We ran HSE06@PBE on Ba2PCl (space group R-3m) (-1.6% uniaxial strain along [11-20]) and found that its theoretical band gap is 1.74 eV.
When CaZrC₄ (space group P1̄) (+3.6% biaxial strain in the (001) plane) is calculated with GGA-PBEsol, the theoretical band gap is 0.00 eV.
We ran GW (G₀W₀@PBE) on TiSnSi₂O₈ (space group P3) (at 1.5 GPa) and found that its theoretical band gap is 6.39 eV.
We ran GW (G₀W₀@PBEsol) on HfZr₂SiO₈ (space group Pmm2) and found that its theoretical band gap is 2.91 eV.
We ran HSE06 on NbMo2ReS8 (space group P3m1) and found that its theoretical band gap is 0.00 eV.
We ran HSE06@PBE on ordered In₀.₅Ga₀.₅N (space group P3m1) (+0.5% uniaxial strain along [0001]) and found that its theoretical band gap is 1.24 eV. Measurements on In0.5Ga0.5N (alloy, wurtzite, P63mc) find a band gap of 1.75 eV (film, 295 K, optical absorption).
When LiAgCu (space group Imma) is calculated with LAK, the theoretical band gap is 0.00 eV.
When LaY (space group P6̄m2) (+1.2% biaxial strain in the (0001) plane) is calculated with GGA-PBE, the theoretical band gap is 0.00 eV. Experimentally, unstrained LaY (phase not stated) has a band gap of 0 eV (a metal, no gap).